DFT results

- VPtSi (F-43m): DFT-PBE electronic DOS in a window of about ±0.2 eV centered on the Fermi energy 0.810 states/eV per atom, average vF 1.593 10⁵ m/s, spin polarisation in the vicinity of the Fermi level 98.54 %, highest spin magnetic moment among all atomic sites 0.984 Bohr magnetons
- trirutile nickel tantalate: DFT-r2SCAN highest spin magnetic moment among all atomic sites 1.690 Bohr magnetons; vs measured: ordered moment = 1.93 μB (tri-rutile, for Ni, 2 K, neutron powder diffraction)
- GaP (F-43m), on the lattice of InP: GFN1-xTB (tight binding) VRH shear modulus G 28.15 GPa, Hill Young's modulus EH 64.21 GPa, elastic stiffness c11 62.91 GPa, elastic stiffness c12 13.17 GPa, elastic stiffness c44 30.59 GPa, Poisson's ratio (Hill) 0.140; vs measured: unstrained GaP (zincblende, F-43m): shear modulus = 58 GPa (isotropic polycrystal average), Young's modulus = 142.9 GPa (isotropic polycrystal average), Poisson's ratio = 0.307
- ordered GeSe0.5Te0.5, atomically thin sheet, +0.5% equibiaxial in-plane strain: DFT-r2SCAN ionization potential (IP) 4.39 eV
- fluorite-type lutetium dihydride (Fm-3m, cubic): TPSS electronic DOS in a window of about ±0.2 eV centered on the Fermi energy 0.177 states/eV per atom, average vF 7.622 10⁵ m/s
- CdPbTe2 (R3m, rhombohedral): DFT-PBEsol calculated VBM–CBM gap 0.89 eV
- ordered Cd0.25Zn0.75S0.625Se0.375 (P3m1, trigonal), +1.5% (11-20) biaxial strain: DFT-PBE directionally averaged hole effective mass (harmonic mean) 0.373 m₀
- TiWSi4 (F222): DFT-PBE electronic DOS in a window of about ±0.2 eV centered on the Fermi energy 0.332 states/eV per atom
- GeMoSi (I4mm, tetragonal), +0.8% (001) biaxial strain: RPBE ΔE vs. the undeformed cell 2.077 meV/atom, mean in-plane stress (negative in compression) 2.873 GPa
- Sn2GeSi (P-4m2), +0.5% biaxial strain in the (001) plane: MACE-MPA-0 (machine-learned potential) (remark: without LO-TO splitting) highest optical phonon frequency at Γ 293 cm⁻¹
- ordered InAs0.5P0.5 (P-4m2, tetragonal): GFN1-xTB (tight binding) (remark: without LO-TO splitting) highest optical phonon frequency at Γ 327 cm⁻¹
- 27R-silicon carbide (R3m, rhombohedral), +1% (0001) biaxial strain: DFT-PBEsol mean atomic volume 10.5 A^3/atom; vs measured: unstrained SiC (27-layer polytype, R3m): volume = 10.34 Å³/atom (diffraction)
- BiO6Pb2Ta (Pmm2, orthorhombic): MACE-MPA-0 (machine-learned potential) lowest Γ-point phonon frequency excluding acoustic modes (imaginary reported as negative) -116.7 cm⁻¹
- Ni3Sn4 (C2/m), -3% biaxial strain in the (100) plane: DFT (LDA) calculated VBM–CBM gap 0.00 eV; vs measured: unstrained Ni3Sn4 (C2/m): band gap = 0 eV (metallic, no gap)
- hexagonal-diamond germanium, [1-100], [0001] shear strain component = +3%: PBEsol+SOC ΔE vs. the undeformed cell 2.386 meV/atom, shearing stress (τ) 1.102 GPa
- BaPPd2Sb (P4mm, tetragonal), +2% (001) biaxial strain: MACE-MPA-0 (machine-learned potential) ΔE vs. the undeformed cell 3.100 meV/atom, mean in-plane stress (negative in compression) 1.099 GPa
- BiNaO2 (C2/c, monoclinic), uniaxially strained by +1.5% along [001], zero transverse strain: PBE+D4 CBM effective mass 0.38 m₀
- HfSi6TiW (P2, monoclinic): LAK formation energy -0.30 eV per atom
- ordered In0.5Ga0.5S0.5Te0.5 (Pm, monoclinic): HSE06@PBE calculated VBM–CBM gap 1.61 eV
- cubic lead zirconate: LAK lowest Γ-point phonon frequency excluding acoustic modes (imaginary reported as negative) -129.9 cm⁻¹
- Br6PbPt (R-3m, rhombohedral): SevenNet-l3i5 (machine-learned potential) (remark: doubtful: it relaxed to a cell whose proportions differ from the given one's by over 8%) mean atomic volume 36.4 A^3/atom
- ordered Mn3Sn0.5Ge0.5C (P4/mmm, tetragonal): PET-OMat-S (machine-learned potential) (remark: without LO-TO splitting) highest optical phonon frequency at Γ 664 cm⁻¹
- B20 cobalt monosilicide, +1% (001) biaxial strain: DFT-PBE ΔE vs. the undeformed cell 2.513 meV/atom, mean in-plane stress (negative in compression) 3.783 GPa
- CsCl-type RuTi, -2.4% [110] uniaxial strain: DFT-PBE (remark: without LO-TO splitting) highest optical phonon frequency at Γ 234 cm⁻¹
- YSc4InN6 (Cm), +1.2% shear strain between [010] and [001]: DFT-PBEsol (remark: doubtful) static k value 56.7
- ordered Hf0.25Zr0.25Ti0.5O2 (C222, orthorhombic), +1.5% [010] uniaxial strain: DFT-PBE mean atomic volume 13.1 A^3/atom
- ordered In0.5Ga1.5NSb (R3m, rhombohedral): DFT-PBE mean atomic volume 21.4 A^3/atom
- Ge5C7 (Cm), -2.25% biaxial strain in the (010) plane: DFT (LDA) calculated VBM–CBM gap 0.00 eV
- epsilon-Cu3Sn (Pmmn, orthorhombic), (001) in-plane biaxial strain of +1.5%, no out-of-plane cell relaxation: PET-OMAD-S (machine-learned potential) ΔE vs. the undeformed cell 4.819 meV/atom, mean in-plane stress (negative in compression) 3.547 GPa
- ordered Hf0.5Zr0.5GeO4 (I-4, tetragonal), +3% (001) biaxial strain: DFT-PBE (remark: doubtful) directionally averaged hole effective mass (harmonic mean) 0.943 m₀, ΔE vs. the undeformed cell 24.44 meV/atom
- CrH2 (Fm-3m): DFT-PBE (remark: not the ground state) elastic stiffness c12 104.3 GPa, elastic stiffness c44 100.9 GPa, highest spin magnetic moment among all atomic sites 0.848 Bohr magnetons, Poisson's ratio (Hill) 0.254, polycrystalline longitudinal sound velocity 7.701 km s⁻¹, transverse elastic wave velocity in the polycrystal 4.421 km s⁻¹
- ordered In0.4Ga0.2Al0.4As (R3m, rhombohedral): PBE0 calculated Eg^dir 1.660 eV